beta1-PdZn, -2% axial strain in the [100] direction by MACE-MPA-0 (machine-learned potential) (remark: without LO-TO splitting) -> highest Γ-point phonon frequency 179 cm⁻¹
InGa3AlP5 (R3m), +2.25% biaxial strain in the (0001) plane, other dimensions held by PET-OMat-S (machine-learned potential) -> ΔE vs. the undeformed cell 11.66 meV/atom, mean in-plane normal stress in the tension-positive convention 3.590 GPa
Cs2LiInCl6 (R-3m), +1.6% biaxial strain in the (0001) plane by DFT (r2SCAN) -> a-axis lattice constant 7.454 angstrom, lattice parameter c 36.00 angstrom, density 3.453 g/cm³, nearest-neighbor distance averaged over all atoms 2.777 angstrom, shortest In–X distance (X in the first shell) 2.527 angstrom, largest In–ligand distance in the first coordination shell 2.539 angstrom [experiment: unstrained Cs2LiInCl6 (R-3m): a = 7.318, c = 36.24 Å (diffraction)]
monoclinic NaCrOF₃ (No. 4) by DFT (r2SCAN) -> magnetic moment 0.3 μ_B/atom
tetragonal LuAgS₂ (No. 141), (100)-plane biaxial strain: -0.8% by DFT (r2SCAN) -> mean atomic volume 21 Å3/atom
NbSSe, sheet by PET-OMat-S (machine-learned potential) (remark: without LO-TO splitting) -> highest Γ-point phonon frequency 351 cm⁻¹
cubic ZnV₂Se₄ (No. 227) by MACE-MPA-0 (machine-learned potential) -> formation energy from the elements -0.7 eV/atom
orthorhombic AuSn₈Sb (No. 21), (010)-plane biaxial strain: -0.75% by DFT (PBEsol) -> mean atomic volume 26 Å3/atom
monoclinic Zn₂SO₄ (No. 13), (001)-plane biaxial strain: -0.75% by PBE+D3(BJ) -> mean atomic volume 14 Å3/atom
tetragonal Ga₂InC₂ (No. 139) by MACE-MPA-0 (machine-learned potential) -> single-crystal elastic constant C44 30.99 GPa
beta-Zr₂N₂S by DFT (r2SCAN) -> mean atomic volume 15 Å3/atom [experiment: volume 14.47 Å³/atom (diffraction)]
Ag2CoGaF7 (Imma) by PBE+U -> a-axis lattice constant 7.408 angstrom, lattice parameter b 10.46 angstrom, lattice parameter c 7.906 angstrom [experiment: a = 7.313, b = 10.35, c = 7.678 Å (powder, on the paper's own axes)]
orthorhombic AgAu₂ (No. 65) by PBE+D3(BJ) (remark: doubtful: it includes the strain energy of another functional's geometry) -> formation energy from the elements 0.0 eV/atom
CsI (Pm-3m), on the lattice of CsBr by GW (G0W0 from PBE) -> computed minimum direct energy gap 5.764 eV [experiment: unstrained CsI (Pm-3m): band gap 6.37 eV]
rhombohedral Na₄LiF₅ (No. 166) by WC -> CBM effective mass 0.62 m0
monoclinic TiPt₃SSe₇ (No. 6), under an applied pressure of 2 GPa by r2SCAN+D3(BJ) -> a-axis lattice constant 6.237 angstrom, lattice parameter b 3.642 angstrom, lattice parameter c 10.68 angstrom, density 8.337 g/cm³, nearest-neighbor distance averaged over all atoms 2.461 angstrom, shortest Se–X distance (X in the first shell) 2.480 angstrom